| crystal | symmetry | system | theory | remark | vacuum work function [eV] | experiment |
|---|---|---|---|---|---|---|
| monoclinic Ge₂NiPt(010) surface | #11 | 5.5 Å film | DFT (LDA) | - | 4.8 | - |
| orthorhombic O₄TiV(010) surface | #65 | 6.6 Å film | DFT (PBEsol) | - | 5.2 | - |
| monoclinic Al₄Cu₃(100) surface | #12 | 13.0 Å film | DFT (r2SCAN) | - | 4.4 | - |
| α-AgF₂ | #61 | 2D sheet, 2 layers | DFT (LDA) | - | 7.3 | - |
| B2 AuZn(110) surface | - | 6.7 Å film | WC | - | 4.8 | - |
| orthorhombic BTi(001) surface | #62 | 6.8 Å film | DFT (LDA) | - | 3.9 | - |
| Ti2HfCN2 | Imm2 | (010) surface, 4.3 Å film | DFT (PBEsol) | - | 2.8 | - |
| NbSe₂ | - | 2D sheet | DFT (PBE) | - | 5.5 | - |
| Ta2NbSi6 | C222 | (001) surface, 19.8 Å film | DFT (PBEsol) | - | 4.3 | - |
| orthorhombic NbSi₄Ti(010) surface | #38 | 7.1 Å film | DFT (PBE) | - | 4.6 | - |
| alpha-NiS | P63/mmc | (10-10) surface, 14.9 Å film | WC | - | 5.4 | - |
| FeS | - | 2D sheet | DFT (r2SCAN) | - | 4.9 | - |
| HfSe₃TeTi | - | 2D sheet | AM05 | doubtful | 5.1 | - |
| rhombohedral AgCo(11-20) surface | #166 | 9.5 Å film | DFT (PBE) | - | 4.2 | - |
| rutile O₂V(100) surface | - | 6.8 Å film | DFT (PBEsol) | - | 5.7 | O2V (P21/c): work function 4.81 eV |
| orthorhombic IrSi(100) surface | - | 13.9 Å film | DFT (PBE) | - | 4.9 | IrSi (Pnma): work function 5.08 eV (photoemission in UHV) |